Calculated properties

Hg2SeTe (P2) | GGA-PBE | calculated smallest direct gap: 0.531 eV
SnTiO₃ (Amm2), at 2.5 GPa | GGA-PBE | calculated band gap: 1.44 eV; vs experiment: SnTiO3 (R-3) at ambient pressure: band gap 1.82 eV (powder, diffuse reflectance)
Fe₂Co₃Pt₃ (P4mm) | RPBE | net magnetic moment: 1.48 μB/atom
BaSrCuO3 (Imm2), +2% biaxial strain in the (001) plane, other dimensions held | GGA-PBE | energy relative to the unstrained cell: 6.798 meV/atom | mean in-plane stress, positive in tension: 3.357 GPa
ZrTi₃Si₂Ge₂ (Pm) | MACE-MPA-0 (machine-learned potential) | formation energy: -0.73 eV/atom
B2 CoGa (Pm3̄m) | GGA-PBE | volume: 12.0 Å³/atom; vs experiment: volume 11.98 Å³/atom (diffraction)
MgTe (P6₃mc), at 3 GPa | GGA-PBE | lattice constant a: 4.492 Å | lattice constant c: 14.63 Å | density: 3.946 g/cm³ | mean distance to the nearest neighbour: 2.748 Å | shortest distance from Te to its first shell of neighbours: 2.746 Å | longest distance from Te to its first shell of neighbours: 2.750 Å; vs experiment: MgTe (wurtzite, P63mc) at ambient pressure: density 3.86 g/cm³ (calculated (X-ray) density)
MoRu (R-3m), on the lattice of TaRu | GGA-PBEsol | mean distance to the nearest neighbour: 2.722 Å | mean distance from the Mo site to its 12 nearest neighbours: 2.818 Å
BiBr₃ (P6₃22), -3% biaxial strain in the (0001) plane | HSE06@PBE | calculated band gap: 2.44 eV
VSe₂ (P3̄m1) | PBE+D3(BJ) (remark: not the ground state) | density of states within about 0.2 eV of the Fermi level: 0.630 states/eV per atom | mean Fermi velocity: 3.383 10⁵ m/s | spin polarisation near the Fermi level: -0.60 % | shear modulus (Hill average): 34.68 GPa | Young's modulus (Hill average): 81.28 GPa | elastic constant C11: 131.9 GPa
La₂NiZnS₆ (R3̄), at 2 GPa | r2SCAN meta-GGA | calculated band gap: 0.00 eV
BaSrTi₂O₆ (Pmm2), +1% biaxial strain in the (100) plane | GGA-PBEsol | volume: 12.5 Å³/atom